DFT results

We ran PET-OMat-S (machine-learned potential) on SrRu2GeP in I4mm (remark: without LO-TO splitting) and found that its highest Γ-point phonon frequency is 353 cm⁻¹.
When orthorhombic AgPdSn in Imm2 is calculated with PBEsol, the N(E) within ~0.2 eV of EF is 0.308 states/eV per atom, the average Fermi velocity is 9.808 10⁵ m/s, the GH is 20.76 GPa, the aggregate Young's modulus Y (VRH) is 58.95 GPa, the direction-averaged Drude plasma frequency is 6.934 eV and the ⟨ρλ⟩ (orientational average) is 10.83 10⁻¹⁶ Ω m².
When ε-Au3In (external pressure of 3 GPa) is calculated with r2SCAN, the lowest zone-centre optic mode frequency (negative when imaginary) is 44.69 cm⁻¹.
We ran GFN1-xTB (tight binding) on trigonal TaTi5C3 in P31m (remark: without LO-TO splitting) and found that its highest Γ-point phonon frequency is 606 cm⁻¹.
When CuGa2AsSe2 in I-4m2 is calculated with PBEsol, the bulk elastic modulus is 70 GPa.
When monoclinic K4Au4Se3S in Pm is calculated with r2SCAN+SOC, the volume is 32.4 Å³ per atom.
When fcc copper (+2% axial strain along [110] at fixed cross-section) is calculated with PBEsol, the EPC constant λ is 0.126 and the electronic MFP λe (T = 300 K) is 38.99 nm. When unstrained Cu (Fm-3m) is measured, the electron–phonon coupling constant is 0.13 (tunnelling).
When InGa2AlP4 in I-42m is calculated with SevenNet-0 (machine-learned potential) (remark: without LO-TO splitting), the highest Γ-point phonon frequency is 397 cm⁻¹.
When TaNbW2Mo8 in P-1 (+1.2% biaxial strain in the (100) plane) is calculated with HSE06, the volume is 16.0 Å³ per atom.
We ran r2SCAN on tetragonal CdSb2 in I4122 ((110) biaxial strain, ε = +1.5%) and found that its volume is 32.8 Å³ per atom.
We ran PBEsol on AgCu2SbTe4 in I-42m (+1.5% biaxial strain in the (110) plane) and found that its volume is 29.1 Å³ per atom.
When cubic Ta7Ir in Pm-3 is calculated with PBEsol, the N(E) within ~0.2 eV of EF is 0.850 states/eV per atom, the GH is 94.37 GPa, the aggregate Young's modulus Y (VRH) is 249.4 GPa, the c11 is 395.1 GPa, the c12 is 152.0 GPa and the c44 is 79.62 GPa.
We ran r2SCAN+rVV10 on rhombohedral Pb3TeSe8 in R-3m and found that its theoretical band-gap energy is 0.00 eV.
When monoclinic tritin tetraoxide in P21/c ((100) biaxial strain, ε = +1.2%) is calculated with r2SCAN+rVV10, the lowest zone-centre optic mode frequency (negative when imaginary) is 76.98 cm⁻¹.
We ran HSE06 on tetragonal Cs2KMoBrF5 in I4mm ((001) biaxial strain, ε = +3%) and found that its theoretical band-gap energy is 3.63 eV.
We ran r2SCAN on rhombohedral Hf5Ga2C3 in R-3m (external pressure of 8 GPa) and found that its N(E) within ~0.2 eV of EF is 0.216 states/eV per atom.
We ran PBEsol on tetragonal MgAg2SnTe4 in I-4 (+2.4% axial strain along [100] at fixed cross-section) (remark: doubtful: the gap is so narrow that the bands may be crossed or inverted) and found that its theoretical band-gap energy is 0.14 eV.
We ran PBEsol on orthorhombic AgAl3 in Pmmm and found that its N(E) within ~0.2 eV of EF is 0.325 states/eV per atom, its GH is 29.11 GPa, its aggregate Young's modulus Y (VRH) is 78.99 GPa, its Poisson's ratio (Voigt–Reuss–Hill average) is 0.357, its polycrystalline P-wave velocity is 5.220 km/s and its transverse acoustic velocity vT in polycrystalline form is 2.463 km/s.
We ran M06-SX on rhombohedral K3AuC4N4 in R3c and found that its theoretical band-gap energy is 5.93 eV.
We ran PBEsol on LaScCu2O2Te2 in P4mm (remark: doubtful: the cell is unstable against strain in DFT) and found that its c11 is 157.1 GPa, its c12 is 47.76 GPa, its c13 is 56.39 GPa, its c33 is 103.0 GPa and its c44 is -8.22 GPa.
We ran HSE06 on rock-salt zirconium(III) nitride in Fm-3m (uniaxial strain ε = +1.5% along [111]) and found that its N(E) within ~0.2 eV of EF is 0.285 states/eV per atom and its average Fermi velocity is 11.62 10⁵ m/s.
We ran SevenNet-0 (machine-learned potential) on hexagonal Ca3As2P in P-62m and found that its lowest zone-centre optic mode frequency (negative when imaginary) is 72.49 cm⁻¹.
When rhombohedral Ca2PCl in R-3m is calculated with PET-OMAD-S (machine-learned potential), the bulk elastic modulus is 37 GPa.
We ran SevenNet-l3i5 (machine-learned potential) on Mg8NiRh3 in C2/m and found that its volume is 17.0 Å³ per atom.
We ran PBEsol on Li2CaCd2Te4 in C2/m and found that its hole eff. mass (directional harmonic avg.) is 0.415 m_e.
We ran PBEsol+D3 on zinc-blende mercury(II) selenide in F-43m ((110) biaxial strain, ε = +2%) and found that its volume is 28.4 Å³ per atom. In the lab, unstrained HgSe (F-43m) shows a volume of 27.98 Å³/atom (diffraction).
When Ta2WMoP4 in P-6m2 is calculated with PBEsol, the lowest zone-centre optic mode frequency (negative when imaginary) is 103.0 cm⁻¹, the e-ph resistivity at room temperature (I ∥ ab) is 17.24 μΩ·cm, the phonon-limited resistivity along the c axis at room temperature is 12.09 μΩ·cm, the EPC constant λ is 0.301 and the electronic MFP λe (T = 300 K) is 8.710 nm.
When monoclinic VNO in P21/c is calculated with HSE06, the theoretical direct gap Eg,dir is 1.702 eV.
When monoclinic Li2HgSiS3Te in Cm is calculated with MACE-MPA-0 (machine-learned potential), the lowest zone-centre optic mode frequency (negative when imaginary) is 22.99 cm⁻¹.
We ran PET-OMAD-S (machine-learned potential) on trigonal Pd3Si2 in P-3m1 and found that its lowest zone-centre optic mode frequency (negative when imaginary) is 94.47 cm⁻¹.
We ran HSE06 on NbRu2Al in Fm-3m (+0.8% uniaxial strain along [001]) and found that its lowest zone-centre optic mode frequency (negative when imaginary) is 207.0 cm⁻¹.
We ran r2SCAN on anhydrite (anhydrous calcium sulfate) in Cmcm (uniaxial strain ε = -1.6% along [100]) and found that its lowest zone-centre optic mode frequency (negative when imaginary) is 62.57 cm⁻¹, its κl,avg (300 K) is 5.991 W m⁻¹ K⁻¹ and its average lattice thermal conductivity of the isotopically pure crystal at room temperature is 6.036 W m⁻¹ K⁻¹. When unstrained CaSO4 (anhydrite, Cmcm) is measured, the thermal conductivity is 4.76 W/(m K) (polycrystal, 298 K).